## Lu2Si2O7 [C2/m], (110) surface, 10.6 Å film
GGA-PBE results
calculated band gap: 4.1 eV
lab value: bulk Lu2Si2O7 (C2/m): optical gap 7.15 eV (10 K, exciton peak in synchrotron VUV luminescence excitation)

## TiS [P63/mmc], (10-10) surface, 8.3 Å film
PET-OMAD-S (machine-learned potential) results
surface energy: 1.1 J/m²